Compound & Space group & Case & experiment & Method & Remark & Result \\
\hline
ErPdBi & F-43m & - & - & DFT (PBEsol) & - & magnetic moment 0.90 μB/atom \\
MgCdSi2P4 & I-4 & - & - & hybrid DFT (HSE06) & - & calculated band gap 2.11 eV \\
As₄GaIn₃ & P4̄m2 & - & In0.75Ga0.25As (alloy, F-43m): band gap 0.57 eV (12 K, band-to-band photoluminescence peak) & hybrid DFT (HSE06) & - & calculated band gap 0.47 eV \\
Ge₅N₈Si & F4̄3m & -0.75% (111) biaxial strain & - & HSE12s & - & calculated band gap 3.47 eV \\
Cs₃RbTe₂ & P4̄m2 & -0.75% (001) biaxial strain & - & PET-OMat-S (machine-learned potential) & - & energy relative to the unstrained cell 0.392 meV/atom; mean in-plane stress, positive in tension -0.140 GPa \\
Mg₃O₄Zn & Pm3̄m & external pressure of 15 GPa & - & DFT (PBEsol) & - & calculated band gap 2.62 eV \\
BaSe₂Te & P4mm & - & - & BEEF-vdW & - & calculated band gap 0.00 eV \\
V2In2N & R-3m & - & - & DFT (PBEsol) & doubtful: two programs disagree under PBEsol & density of states within about 0.2 eV of the Fermi level 0.926 states/eV per atom; Drude plasma energy (mean over directions) 3.976 eV; Drude plasma energy (in the basal plane) 4.294 eV; Drude plasma energy (along c) 3.247 eV; resistivity times mean free path, ρλ (mean over directions) 9.536 10⁻¹⁶ Ω m²; resistivity times mean free path, ρλ (in the basal plane) 8.687 10⁻¹⁶ Ω m² \\
BiIn₂Sb & P4̄m2 & - & - & DFT (PBEsol) & - & volume 36.3 Å³/atom \\
IrPt & Pmma & lattice fixed to that of CoPt & - & DFT (PBEsol) & doubtful & mean Fermi velocity 3.477 10⁵ m/s \\
ScZn₂Zr & Fm3̄m & - & - & DFT (r2SCAN) & - & density 6.033 g/cm³; mean distance to the nearest neighbour 2.879 Å; lattice constant a 6.649 Å; mean distance from the Sc site to its 8 nearest neighbours 2.879 Å \\
Rh2NiIn4 & I4/mmm & - & - & HISS & - & volume 17.8 Å³/atom \\
KAg2YCl6 & R-3 & - & - & PET-MAD-S 1.6 (machine-learned potential) & - & lowest optical phonon at the zone centre (negative if imaginary) 36.20 cm⁻¹ \\
Ag₃I₄Li & I4̄2m & - & - & r2SCAN+rVV10 & - & formation energy -0.73 eV/atom \\
CoFeNi₂ & P4/mmm & - & - & DFT (PBEsol) & - & magnetic moment 1.37 μB/atom \\
CaAuZn2Si & I4mm & -1.2% uniaxial strain along [100] & - & hybrid DFT (HSE06) & without LO-TO splitting & highest zone-center phonon 334 cm-1 \\
α-BaHfO₈P₂ & - & - & - & DFT (r2SCAN) & - & volume 14.9 Å³/atom \\
Cu₂SbSn & R3̄m & - & - & DFT (r2SCAN) & doubtful: it relaxed to a cell whose proportions differ from the given one's by over 8% & density of states within about 0.2 eV of the Fermi level 0.436 states/eV per atom; mean Fermi velocity 9.950 10⁵ m/s; Drude plasma energy (mean over directions) 8.701 eV; Drude plasma energy (in the basal plane) 8.827 eV; Drude plasma energy (along c) 8.443 eV; resistivity times mean free path, ρλ (mean over directions) 7.691 10⁻¹⁶ Ω m² \\
MoNNb & P31m & - & - & MACE-MPA-0 (machine-learned potential) & - & elastic constant C44 72.45 GPa; Poisson's ratio (Hill average) 0.366; longitudinal speed of sound in a polycrystal 6.427 km/s; transverse speed of sound in a polycrystal 2.955 km/s; elastic Debye temperature 422.1 K \\
ScSbSe & P4/nmm & - & - & SOGGA & - & volume 22.8 Å³/atom \\
Cu2In & Cmcm & +1.5% biaxial strain in the (001) plane & - & r2SCAN+D3(BJ)-ATM & - & density of states within about 0.2 eV of the Fermi level 0.266 states/eV per atom; energy relative to the unstrained cell 2.012 meV/atom; mean in-plane stress, positive in tension 1.546 GPa \\
SSn₆Te₅ & P3̄m1 & - & - & PET-OMat-S (machine-learned potential) & - & volume 31.4 Å³/atom \\
C₃ScZr₅ & Cm & - & - & DFT (PBEsol) & - & formation energy -0.67 eV/atom \\
Ga₂Pt₂Zn & P3̄m1 & - & - & TM & - & formation energy -0.55 eV/atom \\